We ran r2SCAN on Li substituting for Ti in TiS in P63/mmc (1 in 18) and found that its lattice constant a is 3.305 Å, its lattice constant c is 6.331 Å, its mean distance from the doped site to its 6 nearest neighbours is 2.494 Å and its change in volume per atom is 0.961 %.
We ran PBEsol on a mercury-for-gallium substitution (next to 4 Au and 8 Rh) in Au1 Ga2 Mn1 Rh4 in P4/mmm, no. 123 (1 out of 8) and found that its lattice constant a is 4.015 Å, its lattice constant c is 6.937 Å, its mean distance from the doped site to its 12 nearest neighbours is 2.828 Å and its change in volume per atom is 1.126 %.
We ran r2SCAN on a tin-for-gallium substitution (9-fold site) in Co2 Ga4 Hf3 in P-6, no. 174 (25% Sn-doped) and found that its lattice constant a is 6.742 Å, its lattice constant c is 3.807 Å, its mean distance from the doped site to its 9 nearest neighbours is 2.870 Å and its change in volume per atom is 6.417 %.
We ran r2SCAN on an indium-for-cadmium substitution (next to 4 S) in Cd2 S2 Te1 Zn1 in P3m1, no. 156 (1 out of 8) and found that its lattice constant a is 4.212 Å, its lattice constant c is 10.48 Å, its mean distance from the doped site to its 4 nearest neighbours is 2.554 Å and its change in volume per atom is 1.610 %.
When a bismuth-for-silicon substitution (9-fold site) in Si3 Ta5 in Fmmm, no. 69 (1 out of 12) is calculated with r2SCAN, the lattice constant a is 9.294 Å, the lattice constant b is 9.346 Å, the lattice constant c is 11.95 Å, the mean distance from the doped site to its 9 nearest neighbours is 2.752 Å and the change in volume per atom is 2.714 %.
We ran r2SCAN on a platinum-for-tantalum substitution in M-type LuTaO4 (1 out of 4) and found that its lattice constant a is 6.860 Å, its lattice constant b is 10.79 Å, its lattice constant c is 5.032 Å, its mean distance from the doped site to its 4 nearest neighbours is 1.958 Å and its change in volume per atom is -0.219 %.
We ran r2SCAN on Ga substituting for Ge (site 2 of 2) in SnGe2SiSe8 in P2 (1 in 8) and found that its lattice constant a is 5.922 Å, its lattice constant b is 9.763 Å, its lattice constant c is 5.943 Å, its mean distance from the doped site to its 4 nearest neighbours is 2.406 Å and its change in volume per atom is -0.839 %.
When Cu substituting for Co in Heusler TiCo2Al in Fm-3m (1 in 16) is calculated with r2SCAN, the lattice constant a is 5.824 Å, the mean distance from the doped site to its 8 nearest neighbours is 2.566 Å and the change in volume per atom is 1.282 %.
We ran HSE06 on F6 Lu1 Rb3 in C2/m, no. 12 and found that its lattice constant a is 11.41 Å, its lattice constant b is 6.662 Å, its lattice constant c is 6.718 Å, its density is 4.277 g/cm³, its mean distance to the nearest neighbour is 2.334 Å and its β of the conventional cell is 124.0 °.
When Bi substituting for Nb in InNbO4 in P2/c (1 in 4) is calculated with HSE06, the lattice constant a is 4.868 Å, the lattice constant b is 5.820 Å, the lattice constant c is 5.190 Å, the mean distance from the doped site to its 6 nearest neighbours is 2.086 Å and the change in volume per atom is 2.000 %.
When a bismuth-for-tellurium substitution (site 3 of 6) in Mo1 Se1 Te3 W1 in Pm, no. 6 (16.7% Bi-doped) is calculated with r2SCAN+D3(BJ), the lattice constant a is 6.210 Å, the lattice constant b is 3.377 Å, the lattice constant c is 14.32 Å, the mean distance from the doped site to its 3 nearest neighbours is 2.883 Å and the change in volume per atom is -0.248 %.
When a cobalt-for-zinc substitution in Cu2 S4 Sn1 Zn1 in I-4, no. 82 (1 out of 4) is calculated with r2SCAN, the lattice constant a is 5.404 Å, the lattice constant c is 10.80 Å, the mean distance from the doped site to its 4 nearest neighbours is 2.286 Å and the change in volume per atom is -0.578 %.
When a tantalum-for-niobium substitution (site 2 of 3) in Nb7 Ti1 in I4/mmm, no. 139 (1 out of 28) is calculated with r2SCAN, the lattice constant a is 4.671 Å, the lattice constant c is 13.13 Å, the mean distance from the doped site to its 8 nearest neighbours is 2.853 Å and the change in volume per atom is 0.022 %.
When As6 Ga7 Sb1 in Cm, no. 8 is calculated with r2SCAN, the lattice constant a is 7.026 Å, the lattice constant b is 4.056 Å and the lattice constant c is 23.31 Å.
We ran r2SCAN on pyrite-type SnN2 and found that its lattice constant a is 5.087 Å. When it is measured, a = 5.068 Å.
We ran r2SCAN on a hafnium-for-tungsten substitution (site 3 of 3) in C4 Ti5 W3 in R3m, no. 160 (1 out of 12) and found that its lattice constant a is 3.044 Å, its lattice constant c is 57.99 Å, its mean distance from the doped site to its 3 nearest neighbours is 2.233 Å and its change in volume per atom is 0.938 %.